| formula | symmetry | measured | theory | result |
|---|---|---|---|---|
| Sr2Ta2O7 | #36 | Sr2Ta2O7 (Cmcm): band gap = 4.6 eV | DD-r2SCANH with spin-orbit coupling | computed band gap 5.45 eV |
| Cu2Sb-type MnAlGe | - | volume = 15.15 Å³/atom (diffraction) | revTPSS | volume per atom 14.4 A^3/atom |